RbCd2Bi2 (I4/mmm) was studied in isotropic Eliashberg theory in PBEsol, where its superconducting critical temperature Tc from the isotropic Eliashberg equations equals 1.3 K.
Within isotropic Eliashberg theory in PBEsol, delta′-NbN is found to have a superconducting critical temperature Tc from the isotropic Eliashberg equations of 0.0 K. Experiment gives NbN (phase not stated) a superconducting temperature of 16 K.
cubic LiRhGa2 (Fm-3m) was studied in isotropic Eliashberg theory in PBEsol, where its superconducting critical temperature Tc from the isotropic Eliashberg equations equals 3.5 K. Measurements on it find a superconducting temperature of 2.4 K (by heat capacity and magnetic susceptibility, on a polycrystal).